When Pd2O2F3 (C2/c) is calculated with r²SCAN (remark: may be too low, without LO-TO splitting), the maximum phonon frequency is 634 cm^-1. When BaSmCuS₃ (No. 63) is calculated with r²SCAN, the αe is 1.66, the conduction-band polaron binding energy is 51 meV, the conduction-band polaron mass is 0.83 m_0, the hole–LO-phonon Fröhlich coupling αh is 2.01, the polaron binding energy for holes is 61 meV and the effective mass of the hole polaron is 1.3 m_0. When CaPdPb (No. 189) is calculated with PBEsol + SOC, the superconducting Tc for a Coulomb pseudopotential of 0.10 is 0.00 K and the superconducting Tc for a Coulomb pseudopotential of 0.16 is 0.00 K. When RbVBr₃ (No. 194) is calculated with r2SCAN+U+rVV10 and HSE06, the wavenumber of the most intense infrared band is 212 cm^-1, the band strength A of the most intense IR absorption is 120 km/mol, the ΣI_IR is 316 km/mol and the frequency of the highest polar LO mode is 261 cm^-1. When conduction electrons in Ba₂H₃Br (No. 164) is calculated with r2SCAN + SOC, the S (900 K, doping 1e+18 cm⁻³) is -680 μV/K, the S (900 K, doping 1e+19 cm⁻³) is -482 μV/K, the S (900 K, doping 1e+20 cm⁻³) is -288 μV/K and the S (900 K, doping 1e+21 cm⁻³) is -129 μV/K. We ran r2SCAN + SOC on electrons in Sb2Te3 (C2/m) (remark: The undoped crystal's own electrons and holes change the coefficient by 10 μV/K or more up to 10¹⁹ per cm³ at 600 K and up to 10²⁰ at 900 K, and the second set's often at heavier doping and lower temperature too. Those values hang on the gap, and on giving electrons and holes the same relaxation time. r2SCAN usually makes a gap too narrow. HSE06 gives these bands a gap of 0.38 eV) and found that its S (600 K, doping 1e+18 cm⁻³) is -98 μV/K, its S (600 K, doping 1e+19 cm⁻³) is -265 μV/K, its S (600 K, doping 1e+20 cm⁻³) is -137 μV/K and its S (600 K, doping 1e+21 cm⁻³) is -46 μV/K. When antimony tetroxide (SbO₂) (No. 33) is calculated with r²SCAN, the formation energy relative to the convex hull is 0.0 meV/atom, the energy of cohesion is 4.24 eV per atom, the calculated density is 6.53 g/cc and the SOC-corrected formation energy is -1.482 eV per atom. Measurements on it find a density of 6.641 g/cm³ (cervantite, calculated from X-ray cell) and a formation enthalpy of -214 kcal/mol for Sb2O4 (orthorhombic, 298 K). Measurements on Sb2O4 (phase not stated) find a cohesive energy of 4.1853 eV per atom (0 K). We ran r2SCAN+U on SrCrVO₅ (No. 15) and found that its constant-volume specific heat capacity at 298 K is 0.551 J g⁻¹ K⁻¹. We ran r²SCAN on GeF2 (P212121) and found that its n (E ∥ a) is 1.702, its refractive index for light polarized along the b axis is 1.778 and its refractive index for light polarized along the c axis is 1.747. When La₂NCl₃ (No. 72) is calculated with HSE, the ε∞ is 3.93, the refr. index is 1.98, the linear birefringence is 0.094, the reflectance in the transparent region below the gap is 0.109 and the electronic dipole polarizability is 17.5 Å³ per formula unit. We ran r²SCAN on potassium nitrate phase IV (No. 62) and found that its K rms displacement from equilibrium along a, ⟨u_a²⟩^(1/2), at 298 K is 0.178 Å, its u_rms(K) along b at 298 K is 0.167 Å, its K c-axis RMS displacement at 298 K is 0.166 Å, its N rms displacement from equilibrium along a, ⟨u_a²⟩^(1/2), at 298 K is 0.161 Å, its u_rms(N) along b at 298 K is 0.166 Å and its N c-axis RMS displacement at 298 K is 0.143 Å. We ran r2SCAN and r2SCAN+rVV10 on MgHg₂S₃ (No. 44) (remark: signs depend on the cell's orientation) and found that its ionic part of the EO coefficient r51 is 7.57 pm/V, its ionic part of the EO coefficient r13 is 5.73 pm/V, its ionic part of the EO coefficient r42 is -4.52 pm/V, its ionic part of the EO coefficient r23 is -3.61 pm/V and its ionic part of the EO coefficient r33 is 0.13 pm/V. When Ag₂CdGeTe₄ (No. 121) is calculated with r2SCAN+rVV10, the Ge–Te nearest-neighbor distance is 2.62 Å, the Ag–Te nearest-neighbor distance is 2.75 Å and the Cd–Te nearest-neighbor distance is 2.86 Å. When ZrAs2 (Pnma) is calculated with r²SCAN, the V/N is 19.2 Å^3/atom. When it is measured, the volume is 18.87 Å³/atom (diffraction). When BiInSe₂ (No. 12) is calculated with HSE06 + SOC, the intrinsic carrier conc. (T = 300 K) is 6.2e+19 cm⁻³, the intrinsic carrier conc. (T = 600 K) is 7.4e+19 cm⁻³ and the intrinsic carrier conc. (T = 900 K) is 9.2e+19 cm⁻³. When p-type transport in NbNiTe₅ (No. 63) is calculated with HSE06 + SOC, the highest power factor normalised by the relaxation time at 300 K is 0.018 ×10¹⁰ W/(m K² s), the highest power factor normalised by the relaxation time at 600 K is 0.032 ×10¹⁰ W/(m K² s) and the highest power factor normalised by the relaxation time at 900 K is 0.0028 ×10¹⁰ W/(m K² s). We ran r2SCAN+U+rVV10 on CdCl2-type NiCl2 (R-3m) (at 300 K) and found that its cubic anharmonic force as a percentage of the harmonic force at classical thermal displacements is 18, its 4ph percentage of the scattering rate of heat-carrying modes is 8 and its percentage of κ_lat carried by phonon coherences is 1. We ran r²SCAN on dysprosium oxide (Dy₂O₃) (No. 164) and found that its Fröhlich-model mass m* of valence-band holes is 1.1 m_0 and its Fröhlich-model mass m* of conduction electrons is 0.78 m_0. We ran r²SCAN on Ba₃Yb₄O₉ (No. 146) and found that its formation energy relative to the convex hull is 0.0 meV/atom, its energy of cohesion is 5.71 eV per atom, its calculated density is 7.94 g/cc and its SOC-corrected formation energy is -3.260 eV per atom. We ran r²SCAN on Sr₂CuO₂Cl (No. 166) and found that its root-mean-square displacement of Sr along one axis at 298 K is 0.104 Å, its root-mean-square displacement of Cu along one axis at 298 K is 0.113 Å, its root-mean-square displacement of O along one axis at 298 K is 0.108 Å and its root-mean-square displacement of Cl along one axis at 298 K is 0.120 Å. When p-type transport in iron tetraphosphide (FeP₄) (No. 20) is calculated with r2SCAN + SOC (remark: The undoped crystal's own electrons and holes change the coefficient by 10 μV/K or more up to 10¹⁸ per cm³ at 900 K, and the second set's often at heavier doping and lower temperature too. Those values hang on the gap, and on giving electrons and holes the same relaxation time. r2SCAN usually makes a gap too narrow. HSE06 gives these bands a gap of 1.81 eV), the S (600 K, doping 1e+18 cm⁻³) is 677 μV/K, the S (600 K, doping 1e+19 cm⁻³) is 479 μV/K, the S (600 K, doping 1e+20 cm⁻³) is 285 μV/K and the S (600 K, doping 1e+21 cm⁻³) is 118 μV/K. When MnSnSb₂O₈ (No. 65) (evaluated at temperature T = 300 K) is calculated with r2SCAN+U, the lattice thermal conductivity κL is 26 W m-1 K-1, the isotopically pure lattice thermal conductivity is 26 W m-1 K-1, the lattice thermal conductivity κL for 100 nm grains is 14 W m-1 K-1, the thermal diffusivity α (lattice only) is 9.8 mm²/s, the heat capacity at constant volume (Cv) is 2.61 MJ/(m³ K) and the heat-capacity-weighted anharmonic linewidth-to-frequency ratio in percent is 0.93. We ran r²SCAN on YBiO₃ (No. 15) (evaluated at temperature T = 600 K) and found that its upper cut-off frequency enclosing 50% of the integrated spectral thermal conductivity κ(ω) for 100 nm grains is 54 cm^-1 and its upper cut-off frequency enclosing 90% of the integrated spectral thermal conductivity κ(ω) for 100 nm grains is 252 cm^-1. We ran r²SCAN on Cu₂MgIn₂S₅ (No. 8) (evaluated at temperature T = 300 K) and found that its lattice thermal conductivity κL is 5.6 W m-1 K-1, its isotopically pure lattice thermal conductivity is 5.6 W m-1 K-1, its lattice thermal conductivity κL for 100 nm grains is 2.6 W m-1 K-1, its thermal diffusivity α (lattice only) is 3.2 mm²/s, its heat capacity at constant volume (Cv) is 1.75 MJ/(m³ K) and its heat-capacity-weighted anharmonic linewidth-to-frequency ratio in percent is 2.9.